Calculated properties

Calculations on Al_Ge in BaAu3Ge [C2/m, #12] (on 1 of 6 sublattice sites) with PET-MAD-S 1.6 (machine-learned potential) yield a substitutional energy of -0.39 eV.
With GGA-PBEsol, we obtain for AcTlSe2 [R-3m, #166] (remark: doubtful) a m_e* of 0.21 m₀.
Calculations on ordered Zn0.75Cd0.25S0.25Se0.5Te0.25 [Pm, #6] with PET-OMAD-S (machine-learned potential) yield a formation enthalpy of -0.57 eV atom⁻¹.
With HSE06+D3(BJ), we obtain for neutral V_Te (site 4 of 9) in Bi2InSb3Te9 [P3m1, #156] (45 atoms per supercell, pure elements as reference) (remark: doubtful: it includes the strain energy of another functional's geometry) an E_f of 2.27 eV.
With r²SCAN, we obtain for the (100) surface of Cd2Zn3S4Se [I-4m2] (7.9 Å film) a conduction band minimum below the vacuum level of 3.78 eV.
Calculations on Cl_S (next to 1 Cu and 3 In) in CuInS2 [R3m, #160] (on 1 of 14 sublattice sites) with DFT-LDA (remark: doubtful: it includes the strain energy of another functional's geometry) yield a substitutional energy of 1.00 eV.
With optB88-vdW, we obtain for Ta_Zr in ordered Zr0.5Ti0.5MoC2 [P-1, #2] (on 1 of 4 sublattice sites) a D(E) averaged from about 0.4 eV below to about 0.4 eV above E_F of 0.328 states/eV per atom.
Calculations on neutral V_Nb in Ti2NbZn [P4/mmm, #123] (calculated in a cell of 32 atoms) with GGA-PBEsol yield a D(E) averaged from about 0.4 eV below to about 0.4 eV above E_F of 1.102 states/eV per atom.
Calculations on SrLa2Cu6(10-10) surface [P6/mmm, #191] (slab thickness = 12.8 Å) with r²SCAN yield a surface energy σ of 1.21 J/m2.
Calculations on BaScCuSe3 [P21/m] with DFT-LDA (remark: doubtful: it includes the strain energy of another functional's geometry) yield a formation enthalpy of -1.57 eV atom⁻¹.
With GGA-PBEsol, we obtain for W_Zr in ZrAgZn2 [P4/mmm, #123] (on 1 of 8 sublattice sites) a D(E) averaged from about 0.4 eV below to about 0.4 eV above E_F of 0.504 states/eV per atom.
Calculations on Bi_S (site 2 of 3) in ordered Hg0.25Zn0.75S [Pmn2_1, #31] (on 1 of 16 sublattice sites) with TASK yield a total magnetization of the cell of 1 μB and a maximum local spin moment of 0.319 μB.
Calculations on Ge_Si in Hf3C2Si [P6_3/mmc, #194] (12.5% Ge substitution) with r2SCAN+SOC yield a D(E) averaged from about 0.4 eV below to about 0.4 eV above E_F of 0.259 states/eV per atom.
Calculations on a slab model of the (100) surface of Mg3Hf2TiN6 (with a thickness of about 13 Å, orientation given in the ordered crystal's own axes) with HSE yield a theoretical lowest direct band-gap energy E_dir of 2.002 eV.
With DFT-LDA, we obtain for CsAlTe2 [C2/c, #15] a harmonic average of the effective mass of holes over crystal directions of 0.972 m₀.
With r²SCAN, we obtain for a neutral Au-on-Cs antisite in CsAgAu2Se2 [C2/m] (36-atom cell, from the pure elements) an E_f of 3.98 eV.
With HSE, we obtain for WRu2Zn(110) surface [P4/mmm, #123] (slab thickness = 4.3 Å) a work function Φ of 4.78 eV.
With GGA-PBEsol, we obtain for neutral V_P (site 3 of 6) in Ga2AlP3 [Cm, #8] (calculated in a cell of 36 atoms) (remark: doubtful) a total magnetization of the cell of 0.216 μB and a maximum local spin moment of 0.020 μB.
Calculations on ordered AlAs0.4P0.4Sb0.2 [Imm2, #44] with GGA-PBEsol (remark: doubtful) yield a m_e* of 0.32 m₀.
Calculations on Co3Se4 [I4_1/amd, #141] with r2SCAN+SOC yield a D(E) averaged from about 0.4 eV below to about 0.4 eV above E_F of 0.716 states/eV per atom.
With r2SCAN+rVV10, we obtain for Ir substituting for Al in β-Al2TiO5 [Cmcm] (1 in 12) a theoretical largest energy gap near the Fermi level of 1.693 eV and a theoretical energy gap between occupied and unoccupied states of 1.693 eV.
With r²SCAN, we obtain for Mn substituting for Co (site 4 of 4) in FeCo11 [C2] (1 in 33) a length of lattice vector a of 7.415 angstrom, a lattice constant b of 4.275 angstrom, a cell parameter along the c axis of 8.539 angstrom, an average distance from the dopant site to its 12 nearest neighbors of 2.517 angstrom and a volumetric strain based on volume per atom of 0.897 %.
With HSE, we obtain for Sc_Zr in YZrZn [Cmcm, #63] (on 1 of 12 sublattice sites) a D(E) averaged from about 0.4 eV below to about 0.4 eV above E_F of 0.655 states/eV per atom.
Calculations on BiSb3Se2Te4 [Pm, #6] with HSE06+D3 yield an average volume per atom of 31.0 A^3/atom.
With HSE, we obtain for Zn_Ti in tetragonal SrTiO3 (on 1 of 8 sublattice sites) a theoretical largest energy gap near the Fermi level of 2.393 eV, a theoretical energy gap between occupied and unoccupied states of 0.000 eV, a total magnetization of the cell of 2 μB and a maximum local spin moment of 0.194 μB. In the lab, SrTiO3 (perovskite, I4/mcm) shows a band gap of 3.25 eV (single crystal, 8 K, time-gated photoluminescence).
With HSE, we obtain for neutral Si_Ge (site 5 of 5) in ordered Si0.5Ge2.5N4 [Pm, #6] (28 atoms per supercell, pure elements as reference) (remark: doubtful: it includes the strain energy of another functional's geometry) an E_f of -2.44 eV.
Calculations on Si_P (site 2 of 2) in B7N5P2 [R3m, #160] (12.5% Si substitution) with r²SCAN (remark: doubtful: the k-mesh, or the interpolation on it, may be too coarse) yield a length of lattice vector a of 2.720 angstrom, a cell parameter along the c axis of 48.45 angstrom, an average distance from the dopant site to its 4 nearest neighbors of 1.912 angstrom and a volumetric strain based on volume per atom of -0.495 %.
With HISS, we obtain for PdIn2(111) surface [Fm-3m, #225] (slab thickness = 7.3 Å) (remark: doubtful) a work function Φ of 4.21 eV.
With rVV10, we obtain for Zn_In (site 1 of 4) in ordered In0.5Ga0.5Se0.875Te0.125 [P1, #1] (on 1 of 8 sublattice sites) a length of lattice vector a of 3.995 angstrom, a lattice constant b of 6.968 angstrom, a cell parameter along the c axis of 16.81 angstrom, an average distance from the dopant site to its 4 nearest neighbors of 2.533 angstrom and a volumetric strain based on volume per atom of -1.828 %.
With r2SCAN+D3(BJ)-ATM, we obtain for the (100) surface of Nb3Rh7 [C2/m] (13.7 Å film) a work function Φ of 3.99 eV.
With r2SCAN+rVV10+SOC, we obtain for Sb_Sn (site 1 of 3) in LaV6Sn6 [P6/mmm, #191] (on 1 of 18 sublattice sites) a D(E) averaged from about 0.4 eV below to about 0.4 eV above E_F of 0.587 states/eV per atom.
Calculations on neutral Nb_Ga in TiNbGaC [P-3m1, #164] (32 atoms per supercell, pure elements as reference) with OFR2 (remark: doubtful: it includes the strain energy of another functional's geometry) yield an E_f of 1.77 eV.